| Formula | Space group | Case | measured | Method | Remark | Highest zone-center phonon [cm⁻¹] |
|---|---|---|---|---|---|---|
| strontium palladium hydride SrPdH6 | R-3m | - | - | PET-MAD-S 1.6 (machine-learned potential) | without LO-TO splitting | 2118 |
| Ni2In-type MnCoGe | - | - | - | PET-OMat-S (machine-learned potential) | without LO-TO splitting | 285 |
| tungsten titanium silicide WTiSi2 | P4mm | - | - | PBEsol | without LO-TO splitting | 410 |
| rubidium lead cadmium sulfide Rb2PbCd2S4 | C2/m | - | - | PET-MAD-S 1.6 (machine-learned potential) | without LO-TO splitting | 289 |
| NaAg2AlF6 | R-3 | - | - | PET-MAD-S 1.6+D3(BJ) (machine-learned potential) | without LO-TO splitting | 589 |
| rhombohedral Sb2Te3 | R-3m | uniaxial [1-100] strain of +1.6%, laterally clamped | unstrained Sb2Te3 (rhombohedral, R-3m): highest zone-centre phonon = 165 cm⁻¹ (Raman spectroscopy) | r²SCAN+D3(BJ) | without LO-TO splitting | 170 |
| Br3 Cl1 In2 Pd1 | Amm2 | - | - | SevenNet-0 (machine-learned potential) | without LO-TO splitting | 268 |
| cobalt hafnium niobium silicide Co4HfNbSi4 | Cmmm | - | - | PBEsol | without LO-TO splitting | 550 |
| Cu2 Pb1 S1 Se1 Te1 | P21 | - | - | r2SCAN | without LO-TO splitting | 307 |
| Hg1 Se2 Te3 Zn4 | R3m | under uniaxial strain of -2.4% in the [11-20] direction | - | PET-OMat-S+D3(BJ) (machine-learned potential) | without LO-TO splitting | 217 |
| strontium silver lithium germanide SrAgLiGe2 | I-4m2 | - | - | r2SCAN | without LO-TO splitting | 346 |
| Pd-Rh compound Pd3Rh | Pm-3m | - | - | PBEsol | without LO-TO splitting | 234 |